DFT results

With SevenNet-0 (machine-learned potential), we obtain for FePtNi6 [P4/mmm, #123] (+1.5% uniaxial strain along [001]) a cell volume per atom of 11.6 A^3/atom.
Calculations on CrPbO4 [Cmmm, #65] with GGA-PBEsol yield a cell volume per atom of 11.7 A^3/atom. In the lab, CrPbO4 (P21/c) shows a volume of 14.67 Å³/atom (diffraction).
With GGA-PBE, we obtain for Y2HfO5 [Cmcm] a cell volume per atom of 15.7 A^3/atom.
With GGA-PBE, we obtain for BeCdSi2P4 [I-4, #82] (at 4 GPa) a cell volume per atom of 18.3 A^3/atom.
Calculations on PbHgSeTe [Pmm2] with GGA-PBEsol yield a cell volume per atom of 36.7 A^3/atom.
With DFT-LDA, we obtain for WTiSi [Cmcm, #63] a cell volume per atom of 14.5 A^3/atom.
With MACE-MPA-0 (machine-learned potential), we obtain for In2Ga2P3Sb [Amm2, #38] a cell volume per atom of 25.9 A^3/atom.
With GGA-PBEsol, we obtain for Zr2WC [P6_3/mmc, #194] a cell volume per atom of 16.0 A^3/atom.
Calculations on Ca2PbF6 [P-3m1, #164] with SevenNet-0 (machine-learned potential) yield a cell volume per atom of 15.2 A^3/atom.
Calculations on B2 FeAl (+1% biaxial strain in the (001) plane) with CHGNet 0.3.0 (machine-learned potential) yield a cell volume per atom of 11.9 A^3/atom. Experimentally, unstrained FeAl (Pm-3m) has a volume of 12.32 Å³/atom (diffraction).
Calculations on NaCrN2 [I-42d, #122] (+0.8% biaxial strain in the (001) plane) with SevenNet-l3i5 (machine-learned potential) yield a cell volume per atom of 13.6 A^3/atom.
Calculations on CuCo2Ni [Pmm2, #25] with GGA-PBE yield a cell volume per atom of 11.2 A^3/atom.